{"formula": "FeSnF6", "sg": "R-3", "expt.": "a = 5.27, c = 14.063 Å (diffraction)", "xc": "r2SCAN", "mass density [g/cm³]": 4.359, "avg. NN distance rNN [Å]": 1.992, "cell parameter along the c axis [Å]": 14.08, "mean distance between the iron site and the 6 closest atoms [Å]": 2.047}
{"formula": "WRh", "sg": "Pmma", "xc": "PBEsol", "atomic volume [Å³ per atom]": 14.5}
{"formula": "tetragonal SrCuO2", "case": "under biaxial strain of +0.8% in the (001) plane", "expt.": "unstrained SrCuO2 (Cmcm): highest zone-centre phonon 580 cm⁻¹ (single crystal, polarized far-infrared reflectivity fit)", "xc": "LDA", "remark": "without LO-TO splitting", "maximum zone-center phonon frequency (no LO-TO splitting) [cm⁻¹]": 515}
{"formula": "ZrPtAl", "sg": "P-62m", "xc": "PBEsol", "D(E) averaged from about 0.2 eV below to about 0.2 eV above EF [states/eV per atom]": 0.443}
{"formula": "Nb2AlC", "sg": "R-3m", "case": "(0001) plane strained biaxially by +3%, remaining dimensions unchanged", "xc": "r2SCAN", "lowest optical-branch frequency at the BZ center (negative for an imaginary mode) [cm⁻¹]": 153.6}
{"formula": "Sn2Ge5Si", "sg": "R3m", "xc": "PBEsol", "remark": "without LO-TO splitting", "maximum zone-center phonon frequency (no LO-TO splitting) [cm⁻¹]": 342}
{"formula": "InGa3Sb3As", "sg": "Pmm2", "case": "uniaxial strain ∥ [100]: +1.5%, transverse dimensions constant", "xc": "SCAN0", "computed direct band gap [eV]": 0.173}
{"formula": "Pt5Ag3", "sg": "Cmmm", "xc": "PBEsol", "atomic volume [Å³ per atom]": 15.5}
{"formula": "CsMg4PAs2", "sg": "P4/mmm", "xc": "r2SCAN+D3(BJ)", "hole effective mass (harmonic mean over directions) [m0]": 1.050}
{"formula": "In2B2N2SbAs", "sg": "Cm", "xc": "HISS", "atomic volume [Å³ per atom]": 15.6}
{"formula": "TiSnTe4", "sg": "P3m1", "case": "under biaxial strain of -1.5% in the (0001) plane", "xc": "rVV10", "D(E) averaged from about 0.2 eV below to about 0.2 eV above EF [states/eV per atom]": 0.679, "strain energy [meV atom⁻¹]": 2.509, "mean in-plane stress (negative in compression) [GPa]": -0.982}
{"formula": "black phosphorus (P)", "xc": "HSE06+D3(BJ)", "D(E) averaged from about 0.2 eV below to about 0.2 eV above EF [states/eV per atom]": 0.017}